DFT results

compound; symmetry; system; observed; theory; mean atomic volume [A^3/atom]
CuGaSi2As4; I-4; -; -; r²SCAN+rVV10; 20.8
MgWN2; P63/mmc; -; -; r²SCAN+rVV10; 9.6
Lu5Y2Pd4Ag2; I4/mmm; -; -; r2SCAN; 21.9
Sc2Ru6C; Fm-3m; -; -; LDA; 13.4
umangite (Cu3Se2); -; -; volume = 17.54 Å³/atom (diffraction); r2SCAN; 17.3
Pd3InBiSe2; R-3m; -; -; PBE; 21.6
Li3ZnSi; R3m; -; -; r2SCAN; 14.0
BaCd2Pb2; I4/mmm; -; -; r2SCAN; 31.5
YGaH2; Cmcm; -; -; r2SCAN; 12.0
CsCN3H4; Pnma; -; -; r2SCAN; 11.3
Sr2Hg2PbBi; P3m1; no spin; -; r2SCAN; 32.2
GeAsSe; R-3m; -; GeAsSe (Pnna): volume = 24.94 Å³/atom (diffraction); r²SCAN+rVV10; 22.9
Cs2LiInF6; Fm-3m; -; -; r2SCAN; 16.4
GaAsCl8; F-43m; -; -; r²SCAN+D4; 29.1
TiGe2TeF6; Amm2; treated as non-magnetic; -; r²SCAN+D4; 17.9
CsLiO; Pnma; -; -; r2SCAN; 19.4